When Bi replacing Na (next to 8 Na) in ordered Na0.625Li0.375 [Im-3m, no. 229] (1 in every 20 substituted) is calculated with SCAN, the density of states within about 0.4 eV of the Fermi level is 0.440 states/eV per atom.

When Li2PtH6 (111) [Fm-3m, no. 225] (7.6 Å thick) is calculated with HSE06, the surface energy is 0.14 J/m².

When a neutral S vacancy (site 2 of 4) in a sheet of ScPS4 (36-atom cell) is calculated with r2SCAN (remark: doubtful), the electron affinity is 4.51 eV.

When In4PAsSb2 (11-20) [P3m1, no. 156] (8.8 Å thick) is calculated with r2SCAN, the ionization potential is 5.12 eV.

We ran PBEsol+DMFT on CrCo3 (100) [I4/mmm, no. 139] (3.5 Å thick) and found that its largest lasting moment of a d shell in the paramagnet is 4.415 μB and its largest instantaneous moment of a d shell is 4.492 μB.

We ran r2SCAN on Nb2Pd (101) [I4/mcm, no. 140] (9.9 Å thick) and found that its surface energy is 2.21 J/m².

When Sr2Pd2Ga (100) [C2/c, no. 15] (9.8 Å thick) is calculated with HSE06 (remark: doubtful: it includes the strain energy of another functional's geometry), the surface energy is 0.64 J/m².

We ran PBEsol on IrAlO4 [I4_1md, no. 109] and found that its density of states within about 0.4 eV of the Fermi level is 0.327 states/eV per atom.

We ran HSE06 on Ti substituting for V in LuVO4 [Cmcm] (1 in 6) (remark: doubtful: it includes the strain energy of another functional's geometry) and found that its substitution energy is 1.84 eV.

We ran SevenNet-0 (machine-learned potential) on Rh4Co (110) [I4/m, no. 87] (8.3 Å thick) and found that its surface energy is 2.13 J/m².

When a neutral Ag antisite on the Pd site in Pd2AgSe4 [Fd-3m, no. 227] (pure-element reservoirs, 56-atom supercell) is calculated with r2SCAN, the defect formation energy is 1.09 eV.

When Zn replacing Ca in Ca3AlO [Pm-3m, no. 221] (1 in every 24 substituted) is calculated with HSE06, the density of states within about 0.4 eV of the Fermi level is 0.394 states/eV per atom.

We ran PBEsol on HgSiO3 [R-3c, no. 167] and found that its elastic constant C33 is 423.4 GPa, its elastic constant C44 is 83.92 GPa, its highest zone-centre vibration of the computed cell is 753.0 cm⁻¹, its median energy of the optical transitions is 8.892 eV, its Poisson's ratio (Hill average) is 0.299 and its longitudinal speed of sound in a polycrystal is 6.322 km/s.

We ran rVV10 on a sheet of Hf3S4SeTe [Cm, no. 8] (number of layers: 1) and found that its ionization potential is 5.24 eV.

We ran HSE06 on MgHfO3 (10-11) [R-3, no. 148] (4.4 Å thick) and found that its mean distance to the nearest neighbour is 1.968 Å, its distance between the film's outermost nuclei is 2.926 Å and its shortest distance between two atoms is 1.930 Å.

When CuAlSe2 [P42/m] is calculated with r2SCAN+D3(BJ), the volume is 24.9 Å³ per atom. Measurements on CuAlSe2 (I-42d) find a volume of 21.54 Å³/atom (diffraction).

When CrIr2 (10-10) [P-62m, no. 189] (18.5 Å thick) is calculated with r2SCAN, the calculated band gap is 0.00 eV.

We ran SG4 on ZrBi [P4/nmm] and found that its elastic Debye temperature is 244.8 K.

We ran PBEsol on the (110) surface of Y2ZnAl [Fm-3m] (12.6 Å film) and found that its work function is 3.71 eV.

We ran PBEsol on CsPbBiCl6 [P312, no. 149] and found that its bulk modulus is 11 GPa.

When Ag2AuGaF6 (010) [C2/m, no. 12] (12.8 Å thick) is calculated with HSE06, the ionization potential is 7.50 eV.

We ran PBEsol on the (10-10) surface of Ta2NiAl3 [P63/mmc] (4.4 Å film) and found that its surface energy is 2.39 J/m².

When a neutral Ta vacancy in YTa2Ni9 [R-3m, no. 166] (pure-element reservoirs, 36-atom supercell) is calculated with HSE06 (remark: doubtful: it includes the strain energy of another functional's geometry), the defect formation energy is 2.24 eV.

We ran r2SCAN on MgRuNiAl (110) [F-43m, no. 216] (16.8 Å thick) and found that its surface energy is 2.02 J/m².

We ran r2SCAN+SOC on HfPo (10-10) [P6_3/mmc, no. 194] (6.4 Å thick) and found that its electron affinity is 3.53 eV.

We ran SevenNet-0 (machine-learned potential) on a neutral F vacancy in BaAlBO3F2 [P63/m] (48-atom cell, from the pure elements) and found that its defect formation energy is 4.69 eV.

We ran r2SCAN on the (010) surface of BaPb4Se5 [Immm] (6.2 Å film) and found that its surface energy is 0.19 J/m².

We ran r2SCAN on Sc5Ag4Zn [P4/mmm, no. 123] and found that its density of states within about 0.2 eV of the Fermi level is 0.711 states/eV per atom.

We ran HSE06 on Mn2Fe3Pt2Ni3 (110) [P4mm, no. 99] (5.5 Å thick) (remark: not the ground state; doubtful) and found that its density of states within about 0.2 eV of the Fermi level is 0.226 states/eV per atom and its spin polarisation near the Fermi level is 5.38 %.

We ran PBEsol on YMn2PN (100) [Cmcm, no. 63] (5.4 Å thick) and found that its surface energy is 2.33 J/m².

When Bi2O2Se [I4/mmm, no. 139] is calculated with HISS, the calculated widest gap near the Fermi level is 1.509 eV and the calculated gap between filled and empty levels is 1.509 eV.

We ran HSE12s+SOC on a (10-10) film of Ba2YS3 (about 14 Å thick, orientation given in the ordered crystal's axes, with strontium in place of the outermost barium) and found that its calculated band gap is 0.00 eV.